BEEF-vdW gives hexagonal close-packed Y a lattice constant a of 3.655 Å and a c lattice constant of 5.672 Å. Experiment gives it a = 3.66 Å (hcp, 298 K). r2SCAN+rVV10 predicts that inverse perovskite LiBaF$_3$ has a lattice constant a of 3.960 Å. In experiments on it, a = 3.992 Å (cubic inverse perovskite, powder, diffraction).